First-principles data

[GGA-PBEsol] Sr4Zn3HgAs4 (P1): calculated band-gap energy = 0.29 eV
[PBEsol+DMFT] FeNiPd (No. 107): calculated band-gap energy = 0.00 eV
[PBE0] TeAsBr (P3m1): calculated band-gap energy = 2.25 eV
[HSEsol] YInO3 (R3c): calculated band-gap energy = 4.33 eV; vs measured: YInO3 (P63cm): band gap = 3.8 eV (powder, diffuse reflectance edge)